DFT results

[r²SCAN] Y2GaHf3N3 (Cmcm): magnetization M = 0.00 μB per atom
[a search for hops corrected in HSE06 (with a learned potential, which alone relaxed some or all structures)] CaCu3O4 (Pm-3n), ion: O, by: vacancy, directions: 3 (remark: here with no correction for the supercell's size): O vacancy migration barrier for 3D diffusion (HSE06) = 0.45 eV
[HSE] orthorhombic As2O5 (No. 62): calculated smallest direct gap = 3.67 eV, calculated band gap with SOC = 3.31 eV
[HSE] monoclinic NaLiCa2Lu2Si2O8F4 (No. 4): calculated band gap = 6.69 eV
[HSE] rhombohedral K4Bi3SbO12 (No. 146): ΔHf = -1.23 eV per atom
[r²SCAN] Sc5Al3 (P63/mcm): magnetization M = 0.00 μB per atom
[r²SCAN] monoclinic Mn2As2O7 (No. 5): shear modulus of elasticity = 42 GPa, Young's modulus (Y) = 112 GPa
[r²SCAN+rVV10] orthorhombic Ga4As2O9 (No. 55): ΔHf = -1.85 eV per atom
[r²SCAN+rVV10] MgRe2N4 (Pnnm): shear modulus of elasticity = 145 GPa, Young's modulus (Y) = 356 GPa
[r²SCAN] tetragonal Zr2Sb (No. 139), oxygen interstitial defect (remark: in a cell of 12 atoms): binding energy (BE) of one additional O atom = 4.45 eV, excess volume of the cell with one added O atom over the pristine cell = 5.8 Å^3
[r²SCAN] rhombohedral Li3Ta8Ir8Al3Sn3Ge2 (No. 160): shear modulus of elasticity = 93 GPa, Young's modulus (Y) = 241 GPa
[r²SCAN+rVV10] tetragonal Ta2Se (No. 130): calculated band gap = 0.00 eV [experimental value: Ta2Se (P4/nmm): band gap 0 eV (a metal, no gap)]